{"formula": "Ba2RuNbO6", "sg": "P4/mmm, tetragonal", "case": "P = 7.5 GPa", "xc": "DFT (LDA)", "net spin moment [μB per atom]": 0.0}
{"formula": "Mn2BiAs", "sg": "P-6m2", "xc": "DFT-PBEsol", "E_f [eV atom⁻¹]": 0.1}
{"formula": "Si5C4Ge", "sg": "Imm2", "case": "-0.75% biaxial strain in the (001) plane", "xc": "DFT-PBEsol", "density of electronic states g(E) within roughly 0.2 eV on either side of the Fermi level [states/eV per atom]": 0.098, "ΔE vs. the undeformed cell [meV per atom]": 1.694, "direction-averaged in-plane stress σip (positive for tension) [GPa]": -2.619}
{"formula": "HfV3O8", "sg": "Cm, monoclinic", "xc": "PET-OMat-S (machine-learned potential)", "min. optical phonon freq. at Γ (imag. as negative) [cm⁻¹]": -175.8}
{"formula": "PbO", "case": "two-dimensional structure, in-plane uniaxial ε = +3%, ⊥ shortest lattice translation", "xc": "DFT-PBE", "mean nearest-neighbour distance [Å]": 2.340, "geometric thickness (center to center of the outermost atoms) [Å]": 2.380, "shortest bond length from O to its first coordination sphere [Å]": 2.340, "maximum distance from O to its first-shell neighbors [Å]": 2.376, "lateral strain ε_lat (in-plane) [%]": -2.939}
{"formula": "TiV2W3N6", "sg": "Imm2, orthorhombic", "case": "[001] axis strained uniaxially by -1.5%", "xc": "DFT-PBE", "atomic volume [Å³/atom]": 10}
{"formula": "Ag3In", "sg": "P-3m1", "xc": "DFT-r2SCAN", "a [Å]": 3.027, "cell length c [Å]": 9.514, "density ρ [g/cm^3]": 9.643, "mean nearest-neighbour distance [Å]": 2.917, "shortest bond length from In to its first coordination sphere [Å]": 3.022, "maximum distance from In to its first-shell neighbors [Å]": 3.027}
{"formula": "CuZr", "sg": "Cm, monoclinic", "case": "(010) biaxial strain, ε∥ = +3%, ε⊥ = 0", "xc": "DFT-PBE", "density of electronic states g(E) within roughly 0.2 eV on either side of the Fermi level [states/eV per atom]": 1.100, "ΔE vs. the undeformed cell [meV per atom]": 23.51, "direction-averaged in-plane stress σip (positive for tension) [GPa]": 6.609}
{"formula": "bcc Mo", "xc": "DFT-PBEsol", "density of electronic states g(E) within roughly 0.2 eV on either side of the Fermi level [states/eV per atom]": 0.619, "average electron speed at the Fermi level [10⁵ m/s]": 7.944, "G_Hill [GPa]": 124.9, "Young's modulus (Voigt–Reuss–Hill average) [GPa]": 326.1, "second-order elastic constant C11 [GPa]": 492.5, "second-order elastic constant C12 [GPa]": 172.9, "measured": "shear modulus = 121 GPa (bcc), Young's modulus = 330 GPa (annealed), C11 = 441 GPa (cubic, single crystal, 298 K, adiabatic), C12 = 158 GPa (single crystal, 300 K)"}
{"formula": "In3GaH12", "sg": "R-3m, rhombohedral", "xc": "DFT-PBEsol", "remark": "without LO-TO splitting", "highest phonon wavenumber at q = 0 (without LO–TO splitting) [cm⁻¹]": 1633}
{"formula": "In3GaSb4", "sg": "Pmm2, orthorhombic", "xc": "DFT-PBEsol", "computed band gap [eV]": 0.0}
{"formula": "GaSe", "sg": "P-6m2, hexagonal", "xc": "r²SCAN+D3(BJ)", "atomic volume [Å³/atom]": 24, "measured": "volume = 24.14 Å³/atom (diffraction)"}
{"formula": "FeSe", "case": "two-dimensional structure", "xc": "DFT-r2SCAN", "remark": "doubtful", "density of electronic states g(E) within roughly 0.2 eV on either side of the Fermi level [states/eV per atom]": 0.647}
{"formula": "BiTaSe4", "sg": "I4_1/amd, tetragonal", "xc": "DFT-PBE", "CBM effective mass [m_0]": 2.39}
{"formula": "filled skutterudite BaFe4Sb12", "xc": "DFT-r2SCAN", "net spin moment [μB per atom]": 0.1}
{"formula": "YCr5Fe7", "sg": "Imm2, orthorhombic", "case": "ε_biax = +2% in the (001) plane", "xc": "DFT-PBE", "remark": "doubtful", "density of electronic states g(E) within roughly 0.4 eV on either side of the Fermi level [states/eV per atom]": 1.080, "spin polarization P close to the Fermi level [%]": -3.86, "maximum site-projected spin moment [μB]": 1.991}
{"formula": "HgCd7S6Te2", "sg": "P3m1, trigonal", "xc": "SevenNet-0 (machine-learned potential)", "remark": "without LO-TO splitting", "highest phonon wavenumber at q = 0 (without LO–TO splitting) [cm⁻¹]": 269}
{"formula": "LiAg2", "sg": "P-62m, hexagonal", "xc": "DFT-PBE", "E_f [eV atom⁻¹]": -0.2}
{"formula": "rhombohedral BaTiO3", "sg": "R3m", "case": "+2% biaxial strain in the (0001) plane", "xc": "GW (G0W0@LDA)", "computed band gap [eV]": 4.5, "measured": "BaTiO3 (P4mm): band gap = 3.3 eV (n-type)"}
{"formula": "Cu2AuAl", "sg": "F-43m, cubic", "case": "keeping the Cu2AuSn lattice", "xc": "DFT-PBEsol", "min. optical phonon freq. at Γ (imag. as negative) [cm⁻¹]": 68.77}
{"formula": "CoPdCuIn", "sg": "F-43m", "case": "at 4 GPa", "xc": "DFT-PBEsol", "total density of states (TDOS) at EF [states/eV per atom]": 1.673, "average electron speed at the Fermi level [10⁵ m/s]": 1.679, "spin polarization P close to the Fermi level [%]": -78.68, "maximum site-projected spin moment [μB]": 1.474}
{"formula": "CaPt5", "sg": "P6/mmm, hexagonal", "case": "ε_biax = -1% in the (11-20) plane", "xc": "DFT-PBEsol", "a [Å]": 5.287, "cell length c [Å]": 4.328, "density ρ [g/cm^3]": 15.94, "mean nearest-neighbour distance [Å]": 2.709, "shortest bond length from Pt to its first coordination sphere [Å]": 2.643, "maximum distance from Pt to its first-shell neighbors [Å]": 2.682, "measured": "unstrained CaPt5 (P6/mmm): a = 5.322, c = 4.368 Å"}
{"formula": "WSi3C4", "sg": "P3m1, trigonal", "case": "(0001) biaxial strain, ε∥ = +2.25%, ε⊥ = 0", "xc": "DFT-r2SCAN", "density of electronic states g(E) within roughly 0.4 eV on either side of the Fermi level [states/eV per atom]": 0.179, "direction-averaged in-plane stress σip (positive for tension) [GPa]": 11.71}
{"formula": "B1 PbTe", "case": "P = 1.5 GPa", "xc": "GFN1-xTB (tight binding)", "atomic volume [Å³/atom]": 30, "measured": "PbTe (Fm-3m) at ambient pressure: volume = 33.61 Å³/atom (298 K, diffraction)"}
{"formula": "TlNiSb2", "sg": "P-4m2, tetragonal", "xc": "DFT-PBEsol", "density of electronic states g(E) within roughly 0.2 eV on either side of the Fermi level [states/eV per atom]": 0.420, "average electron speed at the Fermi level [10⁵ m/s]": 4.606}
{"formula": "TiW", "sg": "P21/m", "case": "+0.5% biaxial strain in the (001) plane", "xc": "DFT-PBEsol", "density of electronic states g(E) within roughly 0.2 eV on either side of the Fermi level [states/eV per atom]": 1.178, "average electron speed at the Fermi level [10⁵ m/s]": 3.352, "ΔE vs. the undeformed cell [meV per atom]": 0.625, "direction-averaged in-plane stress σip (positive for tension) [GPa]": 1.330}
{"formula": "CoNi3Si8", "sg": "Pmmm, orthorhombic", "case": "ε_biax = -1% in the (001) plane", "xc": "DFT-PBE", "atomic volume [Å³/atom]": 13}
{"formula": "SnO2", "sg": "I4/m, tetragonal", "xc": "DFT-PBE", "remark": "doubtful: it includes the strain energy of another functional's geometry", "E_f [eV atom⁻¹]": -1.3, "measured": "SnO2 (rutile, P42/mnm): formation enthalpy = -138.8 kcal/mol"}
{"formula": "InGa2AlSb4", "sg": "Cm, monoclinic", "case": "[100] axis strained uniaxially by +0.5%", "xc": "MACE-MPA-0 (machine-learned potential)", "ΔE vs. the undeformed cell [meV per atom]": 0.186, "σ_uniaxial (tensile > 0) [GPa]": 0.379}
{"formula": "In3GaNSb3", "sg": "Amm2", "xc": "DFT-PBEsol", "density of electronic states g(E) within roughly 0.2 eV on either side of the Fermi level [states/eV per atom]": 0.256}
{"formula": "Al5PAs4", "sg": "I-4, tetragonal", "xc": "DFT-PBEsol", "min. optical phonon freq. at Γ (imag. as negative) [cm⁻¹]": 110.8}
{"formula": "SnSi5C3Ge3", "sg": "P3m1", "xc": "DFT (LDA)", "density of electronic states g(E) within roughly 0.4 eV on either side of the Fermi level [states/eV per atom]": 0.137}